| crystal | space group | case | method | remark | volume [Å³/atom] | expt. |
|---|---|---|---|---|---|---|
| Ta2O5 | Cmmm | -0.5% biaxial strain in the (100) plane | r²SCAN+rVV10 | - | 13.7 | unstrained Ta2O5 (Pmmm): volume 12.73 Å³/atom (diffraction) |
| Zn3Pt3Si2 | No. 47 | 8 GPa | DFT (PBEsol) | - | 13.4 | - |
| 8H-ZnS | No. 186 | - | PET-OMAD-S (machine-learned potential) | - | 19.2 | volume 19.71 Å³/atom (8-layer polytype, diffraction) |
| Mn3CoNi4 | No. 65 | -1.6% biaxial strain parallel to (001) | MEAM (force field) | doubtful: it relaxed to a cell whose proportions differ from the given one's by over 8% | 11.3 | - |
| PbGeSi | Imma | - | DFT (PBEsol) | - | 27.1 | - |
| La2SSe2 | No. 187 | -0.5% biaxial strain parallel to (10-10) | DFT (PBE) | - | 34.9 | - |
| TiMo3N2 | No. 44 | - | PET-MAD-S 1.6 (machine-learned potential) | - | 11.9 | - |
| Ti3SiO8 | No. 10 | -3.6% biaxial strain parallel to (001) | GFN1-xTB (tight binding) | - | 8.6 | - |
| RuCuGa2 | No. 123 | 6 GPa | DFT (PBE) | - | 13.4 | - |
| Ni6TlAlN2 | No. 123 | +2.25% biaxial strain parallel to (001) | MACE-MPA-0 (machine-learned potential) | - | 11.6 | - |
| Ge3SnZr2O9 | No. 65 | 12 GPa | r²SCAN+rVV10 | - | 12.6 | - |
| ScTaO4 | No. 115 | - | DFT-LDA | - | 10.0 | - |
| GeSi3O8 | No. 143 | - | DFT (PBEsol) | - | 16.2 | - |
| GeH2 | No. 19 | - | rev-vdW-DF2 | - | 12.8 | - |
| ScAlO3 perovskite | - | -1.5% biaxial strain parallel to (010) | rigid-ion Morse (force field) | - | 9.4 | unstrained ScAlO3 (Pnma): volume 9.30 Å³/atom (293 K, diffraction) |
| TaNbVN3 | No. 6 | -2.4% biaxial strain parallel to (100) | DFT (PBE) | - | 9.9 | - |
| TiWMoSi6 | Fmm2 | - | rev-vdW-DF2 | - | 13.8 | - |
| Sn3Ge5 | No. 6 | - | DFT (PBEsol) | - | 27.3 | - |
| NaLiNbO2 | No. 156 | 5 GPa | DFT (PBE) | - | 12.0 | - |
| InScN2 | No. 160 | - | r2SCAN meta-GGA | - | 15.1 | - |
| diamond cubic Si | Fd-3m | - | rVV10 | - | 20.6 | volume 20.02 Å³/atom (diffraction) |
| Sr3Ru2O7 | I4/mmm | -1.5% uniaxial strain along [110] | DFT (PBEsol) | - | 12.8 | unstrained Sr3Ru2O7 (I4/mmm): volume 12.96 Å³/atom (diffraction) |
| Ga6AlInP8 | No. 6 | under uniaxial strain of +0.8% in the [010] direction | CHGNet 0.3.0+D3(BJ) (machine-learned potential) | - | 20.7 | - |
| SrCdSbF | P4/nmm | - | DFT-LDA | - | 21.6 | - |
| monoclinic LiYO2 | No. 14 | under uniaxial strain of -3.6% in the [010] direction | PET-OMAD-S (machine-learned potential) | - | 12.6 | unstrained LiYO2 (P21/c): volume 12.87 Å³/atom (diffraction) |
| BaSrHfSnO6 | No. 129 | - | DFT (PBEsol) | - | 13.9 | - |
| Ti7CN6 | No. 166 | under uniaxial strain of -2.4% in the [1-100] direction | PET-MAD-S 1.6 (machine-learned potential) | - | 9.5 | - |
| BaPbHf2O6 | No. 8 | - | MACE-MPA-0+D3(BJ) (machine-learned potential) | - | 14.5 | - |
| NaMn2InS4 | No. 121 | - | optB88-vdW | - | 23.7 | - |
| Ru3Co2Al5 | No. 10 | under uniaxial strain of +1% in the [100] direction | SevenNet-0 (machine-learned potential) | - | 13.0 | - |
| wurtzite CuI | - | - | DFT (PBEsol) | - | 26.5 | volume 28.51 Å³/atom (diffraction) |
| TiSi | No. 65 | under uniaxial strain of +1.6% in the [001] direction | DFT (PBE) | - | 14.7 | - |